DFT results

formula, space group, system, theory, remark, result, measured
Ti₂TaVSi₈, C222, -, DFT-PBEsol, -, average volume per atom 13.6 Å^3/atom, -
NbMoS2Se2, P-6m2, -, r²SCAN+D3(BJ), -, ρ 5.725 g/cm³; average nearest-neighbor distance 2.497 angstrom; a-axis length 3.318 angstrom; lattice constant c 12.50 angstrom; mean Mo-site bond distance (CN = 6) 2.528 angstrom, -
ordered Ba₀.₅Sr₀.₅TiO₃, Pm, -, DFT-PBE, -, formation energy from the elements -3.13 eV per atom, -
gallium(III) sulfide, R3̄c, -, DFT-PBEsol, without LO-TO splitting, highest Γ-point phonon frequency 363 1/cm, "Ga2S3 (Cc): highest zone-centre phonon 411 cm⁻¹ (powder, infrared spectroscopy)"
LaYH₆O₆, P6̄, under biaxial strain of +1.2% in the (0001) plane, MS2, -, harmonic mean of the directional hole effective masses 1.074 m₀; E_strain 0.495 meV/atom; ⟨σ∥⟩ (tension positive) 1.231 GPa, -
hexagonal sodium antimonide, -, -, DFT (r2SCAN), without LO-TO splitting, highest Γ-point phonon frequency 203 1/cm, -
Al2InN3, P-3m1, +2% biaxial strain in the (0001) plane, PET-OMat-S (machine-learned potential), -, average volume per atom 10.3 Å^3/atom, -
NbRu₂Co, P4/mmm, -, MACE-MPA-0 (machine-learned potential), -, bulk modulus B0 253 GPa, -
CuAu-ordered In₀.₅Ga₀.₅P, P4̄m2, -, PET-OMat-S (machine-learned potential), -, average volume per atom 23.6 Å^3/atom, -
InAlSb2, P-4m2, +1.6% uniaxial strain along [001], DFT-PBE, -, lowest zone-center optical phonon frequency (negative if imaginary) 52.53 1/cm, -
PbMg₂SeTe₂, Imm2, -, DFT-PBEsol, -, average volume per atom 34.8 Å^3/atom, -
Ge4SSe2Te, Pm, -, rev-vdW-DF2, -, a-axis length 4.450 angstrom; b lattice parameter 3.919 angstrom; lattice constant c 11.07 angstrom; ρ 5.230 g/cm³; average nearest-neighbor distance 2.560 angstrom; conventional unit cell angle β 90.64 °, -
cubic perovskite barium stannate, -, -, LAK, -, bulk modulus B0 158 GPa, "bulk modulus 178 GPa (cubic perovskite, powder, high-pressure x-ray diffraction)"
FeCo₃PtNi₃, P4mm, under uniaxial strain of +2% in the [001] direction, BLYP, -, calculated electronic band gap 0.00 eV, -
ordered Sn₀.₁Ge₀.₉, R3m, -, DFT-PBE, doubtful: it includes the strain energy of another functional's geometry, formation energy from the elements 0.05 eV per atom, -
cubic SrTiO3, Pm-3m, -1.2% uniaxial strain along [110], MACE-MPA-0 (machine-learned potential), -, E_strain 1.519 meV/atom; stress along the uniaxial loading direction (positive for tension) -3.312 GPa, -
VWN₂, Pmm2, "uniaxially strained by -2.4% along [001], zero transverse strain", LAK, -, density of states N(E) averaged over approximately EF ± 0.2 eV 0.467 states/eV per atom; mean carrier speed at the Fermi energy 4.077 10⁵ m/s; E_strain 12.68 meV/atom; stress along the uniaxial loading direction (positive for tension) -17.29 GPa, -
ordered CdSe₀.₅Te₀.₅, P3m1, under biaxial strain of +1.6% in the (0001) plane, PET-OMat-S (machine-learned potential), -, lowest zone-center optical phonon frequency (negative if imaginary) 32.92 1/cm, -
ordered W₀.₅Mo₀.₅Al₅, P312, strained +3.38% in shear between [112̄0] and [11̄00], LAK, -, density of states N(E) averaged over approximately EF ± 0.4 eV 0.169 states/eV per atom, -
Zr₂Nb₄C₃N₃, P3m1, under biaxial strain of +2.4% in the (101̄0) plane, WC, -, calculated electronic band gap 0.00 eV, -
WTaTe₄, -, "2D sheet, strained +1.5% along both in-plane axes", DFT-PBEsol, -, density of states N(E) averaged over approximately EF ± 0.2 eV 0.375 states/eV per atom, -
SnGeSe2, Pmc21, -2% uniaxial strain along [100], HSE06@PBE, -, calculated electronic band gap 0.93 eV, -
Cu₂F₃, R3̄c, -, HSEsol, -, calculated electronic band gap 0.00 eV, -
ordered ZnSe₀.₇₅Te₀.₂₅, P3m1, -, SevenNet-0+D3(BJ) (machine-learned potential), without LO-TO splitting, highest Γ-point phonon frequency 219 1/cm, -
RuFeIn₂, P4/mmm, pressure: 6 GPa, DFT-PBE, -, average volume per atom 15.9 Å^3/atom, -
Ca2NF, P-3m1, -, HSE06@PBE, -, calculated electronic band gap 2.58 eV, -
RbErFe₄As₄, Cmmm, -, DFT-PBE, -, average volume per atom 17.7 Å^3/atom, -
Li₂SrGa₂, I4/mmm, under biaxial strain of +2% in the (001) plane, DFT-PBEsol, -, density of states N(E) averaged over approximately EF ± 0.2 eV 0.315 states/eV per atom; E_strain 2.901 meV/atom; ⟨σ∥⟩ (tension positive) 1.167 GPa, -
MoPtSi, I4mm, at the lattice parameters of MoGeSi, DFT (LDA), -, density of states N(E) averaged over approximately EF ± 0.2 eV 0.856 states/eV per atom; mean carrier speed at the Fermi energy 3.950 10⁵ m/s, -
TiCrC₂, R3̄m, under uniaxial strain of -3.6% in the [0001] direction, PET-OMat-S (machine-learned potential), without LO-TO splitting, highest Γ-point phonon frequency 700 1/cm, -
In₂Ga₃AlP₆, Cm, under uniaxial strain of -3% in the [010] direction, PET-OMAD-S (machine-learned potential), -, E_strain 6.675 meV/atom; stress along the uniaxial loading direction (positive for tension) -3.289 GPa, -
Sc₃YN, Pm3̄m, -, DFT-PBE, -, bulk modulus B0 76 GPa, -